Simulation summary

## ferroelectric LiNbO3 (R3c)
DFT-PBEsol results
remark: without LO-TO splitting
highest optical phonon frequency at Γ: 877 cm⁻¹
measured: LiNbO3 (R-3): highest zone-centre phonon 738 cm⁻¹ (powder, Raman scattering)

## Pb3ZrTi2O9 (lead zirconium titanium oxide) (P4/mmm, no. 123)
MACE-MPA-0 (machine-learned potential) results
remark: without LO-TO splitting
highest optical phonon frequency at Γ: 767 cm⁻¹

## SnSSe (P2/m, no. 10), +3% uniaxial strain along [001]
PBE+D3(BJ) results
remark: without LO-TO splitting
highest optical phonon frequency at Γ: 295 cm⁻¹

## MgCl2 (magnesium chloride) (P4_2/mnm, no. 136)
DFT-PBE results
remark: without LO-TO splitting
highest optical phonon frequency at Γ: 308 cm⁻¹

## CdPtAgGa (F-43m)
MACE-MPA-0 (machine-learned potential) results
remark: without LO-TO splitting
highest optical phonon frequency at Γ: 148 cm⁻¹

## SrIn2As2 (strontium indium arsenide) (P6_3/mmc, no. 194)
DFT-PBEsol results
remark: without LO-TO splitting
highest optical phonon frequency at Γ: 205 cm⁻¹

## tetragonal CsO2 (I4/mmm, no. 139), -2% biaxial strain in the (001) plane
DFT (r2SCAN) results
remark: without LO-TO splitting
highest optical phonon frequency at Γ: 1206 cm⁻¹
measured: unstrained CsO2 (I4/mmm): highest zone-centre phonon 1137 cm⁻¹ (300 K, Raman)

## Sn4SSeTe2 (Pmm2, no. 25)
DFT-PBE results
remark: without LO-TO splitting
highest optical phonon frequency at Γ: 173 cm⁻¹

## Ag-In compound Ag3In (Pm-3m, no. 221), on the lattice of Cd3In
DFT (LDA) results
remark: without LO-TO splitting
highest optical phonon frequency at Γ: 99 cm⁻¹

## luzonite-type Ga3InP4 (P-43m, no. 215)
DFT-PBEsol results
remark: without LO-TO splitting
highest optical phonon frequency at Γ: 357 cm⁻¹

## Sb2Te3 (R-3m, no. 166), -4.5% biaxial strain in the (0001) plane, other dimensions held
MACE-MPA-0+D3(BJ) (machine-learned potential) results
remark: without LO-TO splitting
highest optical phonon frequency at Γ: 183 cm⁻¹
measured: unstrained Sb2Te3 (rhombohedral, R-3m): highest zone-centre phonon 165 cm⁻¹ (Raman spectroscopy)

## 1T-PtSe2 (P-3m1, no. 164), -1.5% biaxial strain in the (0001) plane
PBE+D3(BJ) results
remark: without LO-TO splitting
highest optical phonon frequency at Γ: 220 cm⁻¹

## GeSiO4 (Cmmm, no. 65), -0.75% biaxial strain in the (001) plane
PET-OMat-S (machine-learned potential) results
remark: without LO-TO splitting
highest optical phonon frequency at Γ: 853 cm⁻¹

## RbCaInP2 (rubidium calcium indium phosphide) (P-4m2, no. 115), +2.4% biaxial strain in the (001) plane, other dimensions held
MACE-MPA-0 (machine-learned potential) results
remark: without LO-TO splitting
highest optical phonon frequency at Γ: 262 cm⁻¹

## B2 AlNi (Pm-3m, no. 221), -2.4% uniaxial strain along [001]
PET-OMat-S (machine-learned potential) results
remark: without LO-TO splitting
highest optical phonon frequency at Γ: 297 cm⁻¹

## Sc2InN3 (scandium indium nitride) (P-3m1, no. 164), +1.2% biaxial strain in the (0001) plane
PET-MAD-S 1.6 (machine-learned potential) results
remark: without LO-TO splitting
highest optical phonon frequency at Γ: 635 cm⁻¹

## WSO6 (P4mm)
SevenNet-0 (machine-learned potential) results
remark: without LO-TO splitting
highest optical phonon frequency at Γ: 1240 cm⁻¹

## 2H-WSe2 (P63/mmc), +1.6% uniaxial strain along [1-100]
vdW-DF-cx results
remark: without LO-TO splitting
highest optical phonon frequency at Γ: 302 cm⁻¹
measured: unstrained WSe2 (P63/mmc): highest zone-centre phonon 310 cm⁻¹ (resonant Raman scattering)

## B2 YCd
PET-MAD-S 1.6 (machine-learned potential) results
remark: without LO-TO splitting
highest optical phonon frequency at Γ: 131 cm⁻¹

## Mn3RhN (manganese rhodium nitride) (Pm-3m, no. 221)
PBE+rVV10L results
remark: without LO-TO splitting
highest optical phonon frequency at Γ: 594 cm⁻¹

## NbMoCN (Pmm2, no. 25)
PET-MAD-S 1.6 (machine-learned potential) results
remark: without LO-TO splitting
highest optical phonon frequency at Γ: 664 cm⁻¹

## Mn-Fe-Ni compound Mn6FeNi7 (P4/mmm, no. 123)
SevenNet-0 (machine-learned potential) results
remark: doubtful: it relaxed to a cell whose proportions differ from the given one's by over 8%; without LO-TO splitting
highest optical phonon frequency at Γ: 239 cm⁻¹

## KLaZr2O6 (potassium lanthanum zirconium oxide) (Imm2, no. 44)
SevenNet-l3i5 (machine-learned potential) results
remark: without LO-TO splitting
highest optical phonon frequency at Γ: 760 cm⁻¹

## HgZnTe2 (P3m1)
MACE-MPA-0 (machine-learned potential) results
remark: without LO-TO splitting
highest optical phonon frequency at Γ: 155 cm⁻¹